Calculated properties

We ran GFN1-xTB (tight binding) on NiCoSi4 (C2/m) and found that its average volume per atom is 14.2 Å3/atom. We ran DFT (PBE) on the (11-20) surface of Ga2SbBi (R3m) (11.2 Å film) and found that its γ_surf is 0.37 J m-2. We ran PW91 on Sn3Zn2O8 (P63mc) (remark: doubtful: it includes the strain energy of another functional's geometry) and found that its E_form is -1.54 eV atom⁻¹. We ran DFT (LDA) on SnInAg(11-20) surface (P3m1) (5.2 Å thick film) (remark: doubtful: it includes the strain energy of another functional's geometry) and found that its γ_surf is 0.64 J m-2. We ran DFT (r2SCAN) on A-type Y2O3 (P-3m1) (remark: doubtful: it includes the strain energy of another functional's geometry) and found that its E_form is -3.88 eV atom⁻¹. As measured, Y2O3 (cubic, Ia-3) has a formation enthalpy of -1905 kJ/mol (thermochemical tables). When Na2Cs2PBr (P4mm) is calculated with PET-OMat-S (machine-learned potential), the bulk modulus B is 12 GPa. When GaAgCa2 (Amm2) is calculated with PET-OMat-S (machine-learned potential) (remark: doubtful: it relaxed to a cell whose proportions differ from the given one's by over 8%), the average volume per atom is 26.6 Å3/atom. We ran DFT (PBE) on Rh substituting for Mo in MoCoAl2 (P4/mmm) (1 in 8) and found that its a is 2.862 Å, its lattice parameter c is 6.536 Å, its average distance from the impurity site to the 12 nearest atoms is 2.805 Å and its relative change in mean atomic volume is -0.551 %. We ran hybrid DFT (HSE06) on Ta(W) in a sheet of WTe2 (14.3% Ta doping) and found that its work function φ is 5.05 eV. We ran PBE+D3(BJ) on a sheet of Bi4SeS5 (Pm) (2 layers) (remark: doubtful) and found that its CBM depth below vacuum is 5.09 eV. We ran DFT (LDA) on a freestanding sheet of Bi2Te3-type In2Te3 (3-layer) and found that its cleavage energy is 0.40 J m-2. We ran DFT (PBE) on the (100) surface of MoFeP (Pnma) (8.8 Å film) (remark: doubtful) and found that its mean nearest-neighbour (NN) spacing is 2.285 Å, its slab thickness d between the centres of the outermost atoms is 8.534 Å and its minimum interatomic distance is 2.170 Å.